First-principles data

Formula; Symmetry; Case; Method; Remark; Result; observed
orthorhombic Li2GeO3; Cmc21; -; HSE06 hybrid DFT; -; "calculated min. direct gap 5.78 eV; density ρ 3.50 g/cc; energy relative to the most stable decomposition products -37 meV per atom"; optical gap = 6.0 eV, density = 3.53 g/cm³ (orthorhombic)
orthorhombic ordered MgTe0.25Se0.75; Pmn21; temperature: 900, bands: hse06, carriers: electrons, doping: 19; phonons at Γ and the response to a field (r2SCAN+rVV10); -; "AMSET input static dielectric constant ε0 6.9; polar phonon effective energy ħω_eff 41 meV"; -
tetragonal ZnGa2GeN4; I-42m; -; r2SCAN meta-GGA; -; E_f -0.47 eV atom⁻¹; -
orthorhombic DyZr2; Cmcm; -; r2SCAN meta-GGA; -; "density ρ 7.40 g/cc; energy relative to the most stable decomposition products 54 meV per atom; DOS at EF 0.87 per eV per atom"; -
orthorhombic YSn2; Cmcm; spin-orbit: if heavy; the Boltzmann equation for a metal (on r2SCAN's electron-phonon coupling, with PBEsol's spin-orbit correction); -; "resistivity due to phonon scattering at 300 K, calculated with the r2SCAN functional and any correction for spin-orbit interaction 22.32 uOhm cm; electron-phonon resistivity at 300 K along the direction of highest conductivity 16.06 uOhm cm; resistivity anisotropy ρ_max/ρ_min 2.06; electron λ_mfp (300 K, r2SCAN, any SOC correction applied) 7.8 nm; Drude momentum relaxation time of electrons at 300 K in r2SCAN, with any spin-orbit coupling correction included 9.1 fs; r2SCAN square-wire resistivity ρ (w = 8 nm, T = 300 K, any SOC correction included) 30.4 uOhm cm"; -
tetragonal Bi2NiO6; P42/mnm; temperature: 300; Boltzmann equation in the hybrid HSE06; without scattering by spins; "average lattice thermal conductivity at 300 K from the Boltzmann transport equation (HSE06) 12.45 W/(m K); phonon thermal conductivity κph in the direction where it is lowest, from the Boltzmann equation with HSE06 at 300 K 11.99 W/(m K); κL anisotropy (max/min) at 300 K from the HSE06 phonon BTE 1.12"; -
monoclinic RbSc5Te8; C2/m; -; r2SCAN+rVV10; -; "modulus of rigidity 20 GPa; tensile modulus 51 GPa"; -
orthorhombic LiAl(CN2)2; Pbcn; -; HSE06 hybrid DFT; -; calculated band gap 4.83 eV; -
monoclinic SrBi2; P21/m; -; r2SCAN+rVV10; -; "modulus of rigidity 20 GPa; tensile modulus 49 GPa"; -
orthorhombic Cu2HgSiSeS3; Pmn21; -; r2SCANh; without LO-TO splitting; ω_max(Γ) 520 cm⁻¹; -
tetragonal MnPt2Au; P4/mmm; -; r2SCAN meta-GGA; -; bulk modulus 196 GPa; -
C15 MgZn2 (110) surface; -; -; r2SCAN meta-GGA; -; work function Φ 4.38 eV; -
orthorhombic MgAl2GeN4; Pmn21; -; r2SCAN+rVV10; -; magnetization M 0.00 μB per atom; -
wolframite-type MnMoO4; -; -; r2SCANh; -; calculated band gap 2.24 eV; -
Sm5Ru2; C2/c; -; r2SCAN meta-GGA; -; "density ρ 8.30 g/cc; DOS at EF 0.80 per eV per atom"; -
orthorhombic Ca3ZnSi2; Pnma; -; r2SCAN meta-GGA; -; "bandwidth of hyperbolic dispersion 0.21 eV; C*ab 3; CIELAB lightness 75; colour coordinate a* -1; yellowness (b*) 2; smallest eigenvalue of the plasma frequency tensor 0.69 eV"; -
CdSnAsP; I212121; element: Sn; a learned potential, harmonic, on a structure that the potential relaxed and DFT didn't; -; "wavenumber of the lowest-lying q = 0 optical phonon computed with an ML potential (negative for an unstable mode) 50 cm⁻¹; highest Γ-point phonon frequency without LO-TO splitting (machine-learning potential) 338 cm⁻¹; minimum phonon frequency over cell-doubling q-points with a machine-learned interatomic potential (negative values denote imaginary frequencies) 42 cm⁻¹; MLIP minimum phonon frequency ω_min (negative if imaginary, otherwise 0) 0 cm⁻¹; MLIP maximum phonon frequency 347 cm⁻¹; average phonon frequency from a machine-learning interatomic potential 176 cm⁻¹"; -
orthorhombic V2P (112) surface; Pnma; -; r2SCAN meta-GGA; -; work function Φ 4.23 eV; -
triclinic Cu4Mo5O17; P-1; -; r2SCAN+U; -; "modulus of rigidity 29 GPa; tensile modulus 78 GPa"; -
cubic Sc4RhAl3; Im-3m; spin-orbit: if heavy; r2SCAN meta-GGA; -; "Allen-Dynes logarithmic average frequency ωln (r2SCAN, any SOC correction included) 15.6 meV; λep⟨(ħω)²⟩ in r²SCAN, including any correction for spin–orbit coupling 67 meV²"; -
monoclinic HfW2O8; C2/m; -; HSE06 hybrid DFT; -; "calculated min. direct gap 5.08 eV; calculated electronic band gap Eg with SOC included 4.95 eV"; -
orthorhombic PbAl4O7; Pmn21; -; DD-r2SCANH with spin-orbit coupling; -; Eg^dir − Eg (DD-r2SCANH) 0.51 eV; -
tetragonal Li2Ca2Ta3O10 (101) surface; I4/mmm; -; r2SCAN meta-GGA; perhaps lowered by a distortion; surface energy per unit area 1.04 J/m^2; -
monoclinic LaMg4O(BO3)3; Cm; -; HSE06 hybrid DFT; -; calculated band gap 5.48 eV; -
tetragonal CuBe2GaSe4 (101) surface; I-42m; -; r2SCAN meta-GGA; -; surface energy per unit area 0.58 J/m^2; -
orthorhombic Ga4Se3; Pnnm; -; AMSET without the carriers' screening of phonons (r2SCAN's bands fitted to HSE06's, with spin-orbit coupling); -; "relative contribution of polar optical phonons to hole scattering in the pure crystal at 600 K 92 %; ratio of the maximum p-type power factor along the best axis to the worst-axis power factor at the same carrier concentration (AMSET, 600 K) 12.6; maximum p-type power factor along the best axis at 600 K from AMSET 7.3 μW/(cm K²); p-type conductivity at p = 10¹⁹ cm⁻³ and 600 K (AMSET) 32 S/cm; hole drift mobility μ computed using AMSET at a carrier density of 10¹⁹ cm⁻³ and 600 K 20 cm² V⁻¹ s⁻¹"; -
orthorhombic BaZn2O3; Cmc21; -; vdW-DF3-opt2; -; magnetization M 0.00 μB per atom; -
orthorhombic Ba3GeO4; Pmn21; -; the Bethe-Salpeter equation (on r2SCAN's bands, from G0W0's gap), with any spin-orbit correction; -; optical gap (first bright exciton, SOC-corrected) 3.54 eV; -
MgCdS2; P-4m2; -; r2SCAN+rVV10; -; bulk modulus 62 GPa; -
orthorhombic SiS (011) surface; Pnma; -; r2SCAN+rVV10; -; surface energy per unit area 0.21 J/m^2; -
tetragonal BiAl2S4; P4/nnc; -; r2SCAN's bands fitted to HSE06's (with spin-orbit coupling); -; energy gap Eg of the band structure used, at the HSE06+SOC level 2.44 eV; -
monoclinic Hf2CoCuGe2; P21/m; wavelength: 633, thickness: 10; r2SCAN meta-GGA; -; "yellowness (b*) 2; C*ab 2; total solar absorptance of a smooth, flat surface 48 %; visible light transmittance of a film 10 nm thick 24 %; bandwidth of hyperbolic dispersion 0.00 eV; reflectance difference between polarizations at 633 nm 2 points"; -